Computed values

PBEsol+D3 run on zinc blende gallium arsenide, +6.75% [001]/[110] shear strain (remark: without LO-TO splitting) finished: ω_max(Γ) = 279 cm-1 [experiment: unstrained GaAs (F-43m): highest zone-centre phonon 269 cm⁻¹ (far-infrared ellipsometry)]
HSE06+BSE run on ordered Sc0.25Al0.75N [#6] finished: exciton binding energy (lowest direct state) = 0.796 eV, excitation energy of the lowest-lying bright excitonic state = 4.479 eV, index of refraction n at a wavelength of 589 nm accounting for electron-hole attraction = 2.289
r2SCAN meta-GGA run on CrGa [#198] (remark: not the ground state; doubtful) finished: DOS near EF (about ±0.2 eV) = 0.910 states/eV per atom
AM05 run on CGeSi6 [#160] finished: volume = 17.7 Å^3/atom
HSE06 hybrid DFT run on MnSnAl [#131] finished: DOS near EF (about ±0.2 eV) = 0.341 states/eV per atom, spin polarisation near the Fermi level = 11.85 %, largest local magnetic moment (spin contribution) = 3.946 μ_B
r2SCAN meta-GGA run on BaCaIr2N2 [#115] finished: enthalpy of formation = -0.71 eV per atom
r2SCAN meta-GGA run on La2AlSi2 [#71] finished: DOS near EF (about ±0.2 eV) = 0.665 states/eV per atom
HSE06+D3(BJ) run on white P [P-1], at 1.5 GPa finished: calculated direct band gap = 2.882 eV [experiment: P (fibrous red phosphorus, P-1) at ambient pressure: band gap 1.9 eV]
PET-OMat-S (machine-learned potential) run on Y2PdAg [#123] finished: volume = 22.9 Å^3/atom
N12-SX run on CdZnGa4O8 [#160] finished: calculated direct band gap = 2.842 eV
DFT (PBEsol) run on Ca2OsO6 [#147] finished: C44 = 8.19 GPa, Poisson's ratio (Voigt–Reuss–Hill average) = 0.363
PBEsol+DMFT run on Ti2SbP [P63/mmc], on the lattice of Zr2SbP finished: max. long-lived d moment (PM state) = 0.146 μ_B, largest instantaneous d-electron local moment = 1.640 μ_B, quasiparticle mass enhancement = 1.239
r2SCAN meta-GGA run on Ca2Pd3As [R-3m] finished: volume = 18.8 Å^3/atom
vdW-DF-cx run on LiVCoAl [#216] finished: volume = 11.7 Å^3/atom
HSE06 hybrid DFT run on Sn2OF2 [C2/m] finished: calculated energy band gap = 3.15 eV
DFT (PBEsol) run on ordered Ba0.75Ca0.25Se [#123], -1.5% axial strain in the [110] direction (remark: without LO-TO splitting) finished: ω_max(Γ) = 187 cm-1